crystal; symmetry; case; method; remark; result; lab value
NaH2N; I-4; at 2 GPa; r²SCAN; -; mean electron effective mass 0.48 electron masses; -
AlCu; #2; -; r²SCAN; -; "lattice constant a 4.074 Å; lattice constant b 6.318 Å; lattice constant c 6.318 Å; density 5.499 g/cm³; mean distance to the nearest neighbour 2.446 Å; shortest distance from Cu to its first shell of neighbours 2.383 Å"; AlCu (body-centered orthorhombic): density = 5.13 g/cm³
TiTaSiGe; #47; -; GGA-PBE; -; volume 15.9 Å³ per atom; -
AgGaOS; #156; at 7.5 GPa; r²SCAN; -; density of states within about 0.2 eV of the Fermi level 0.310 states/eV per atom; -
BaSrTi2O6; #225; -; GGA-PBEsol; -; volume 12.4 Å³ per atom; -
SrRu2As2; I4/mmm; -; GGA-PBE; doubtful; lattice constant c 11.35 Å; a = 4.171, c = 11.184 Å (ThCr2Si2-type tetragonal, powder XRD)
Mo3Se5S; -; sheet, +1.5% biaxial strain in its plane; PW91; doubtful; ionization potential 5.64 eV; -
Zn7S4Se3; #160; +1.2% biaxial strain in the (0001) plane; GGA-PBEsol; -; "lattice constant a 3.920 Å; lattice constant c 65.97 Å; density 4.669 g/cm³; mean distance to the nearest neighbour 2.362 Å; shortest distance from Se to its first shell of neighbours 2.419 Å; longest distance from Se to its first shell of neighbours 2.444 Å"; -
N-phase NaNbO3; -; -; r²SCAN; without LO-TO splitting; highest zone-center phonon frequency 917 cm⁻¹; -
Te4Se5; P1; P1 order with 44% unlike pairs; GGA-PBE; doubtful: it includes the strain energy of another functional's geometry; formation energy 0.03 eV per atom; -
Zn2BiBr; #166; -; GGA-PBE; -; formation energy -0.09 eV per atom; -
sylvanite (AuAgTe4); -; -1.5% biaxial strain in the (100) plane; PBE+D3(BJ); -; volume 27.0 Å³ per atom; unstrained AuAgTe4 (P2/c): volume = 27.81 Å³/atom (diffraction)
BaCdPF; P4/nmm; -; LDA; -; "density 5.973 g/cm³; mean distance to the nearest neighbour 2.624 Å; lattice constant a 4.253 Å; lattice constant c 9.213 Å; mean distance from the P site to its 4 nearest neighbours 2.663 Å"; a = 4.33 Å (powder)
SnSi2GeO8; #115; -; GGA-PBEsol; -; "lattice constant a 5.587 Å; lattice constant c 8.009 Å; density 2.495 g/cm³; mean distance to the nearest neighbour 1.653 Å"; -
Pb6S5Se; P-3m1; +4.5% biaxial strain in the (0001) plane, other dimensions held; revPBE; -; mean electron effective mass 0.18 electron masses; -
4H-SiC; -; started as P63mc; optB86b-vdW; doubtful: it includes the strain energy of another functional's geometry; energy relative to the R3m structure -780.1 meV/atom; -
MoGeSi; #107; +1.6% biaxial strain in the (001) plane; LDA; -; "energy relative to the unstrained cell 9.619 meV/atom; mean in-plane stress, positive in tension 6.990 GPa"; -
Ga8N5As3; #156; -; rev-vdW-DF2; -; formation energy 0.00 eV per atom; -
TaPbS2; #194; -2.4% biaxial strain in the (0001) plane; SCAN; -; density of states within about 0.2 eV of the Fermi level 0.346 states/eV per atom; -
HfTiRuN3; P3m1; -; PET-OMAD-S (machine-learned potential); -; lowest optical phonon at the zone centre (negative if imaginary) 112.4 cm⁻¹; -
orthorhombic BaI2; -; +3% biaxial strain in the (001) plane; MACE-MPA-0 (machine-learned potential); without LO-TO splitting; highest zone-center phonon frequency 102 cm⁻¹; -
Si6C5Ge; #156; -; r2SCAN+rVV10; doubtful; density of states within about 0.4 eV of the Fermi level 0.132 states/eV per atom; -
ZnPbAl; #99; -; SevenNet-0 (machine-learned potential); without LO-TO splitting; highest zone-center phonon frequency 204 cm⁻¹; -
Pt; #225; -; GGA-PBE; -; volume 15.6 Å³ per atom; volume = 15.08 Å³/atom (diffraction)
Pt4Ni4Ge3Si5; #6; -; PET-OMat-S (machine-learned potential); -; lowest optical phonon at the zone centre (negative if imaginary) 57.33 cm⁻¹; -
HfGeSi4Sb8; #82; -; GGA-PBEsol; -; density of states within about 0.4 eV of the Fermi level 0.420 states/eV per atom; -
ZrCl3; #193; +2% biaxial strain in the (11-20) plane; PBE+D3(BJ); -; volume 26.9 Å³ per atom; unstrained ZrCl3 (C2/m): volume = 40.84 Å³/atom (diffraction)
Sn4S5Se3; #156; -; PBEsol+D3(BJ); doubtful: it includes the strain energy of another functional's geometry; formation energy -0.50 eV per atom; -
TiVC2; #166; +2% biaxial strain in the (11-20) plane; PET-OMAD-S (machine-learned potential); -; volume 9.5 Å³ per atom; -
B1 YAs; -; at 4.5 GPa; GGA-PBE; without LO-TO splitting; highest zone-center phonon frequency 198 cm⁻¹; -
Mg3P2; #164; -1% biaxial strain in the (0001) plane; GW (G₀W₀@LDA); -; calculated smallest direct gap 2.668 eV; unstrained Mg3P2 (Ia-3): band gap = 1.6 eV (approximate value)
Ga5P4As; #160; +3% shear strain between [0001] and [1-100]; GFN1-xTB (tight binding); -; "energy relative to the unstrained cell 2.069 meV/atom; shear stress 0.960 GPa"; -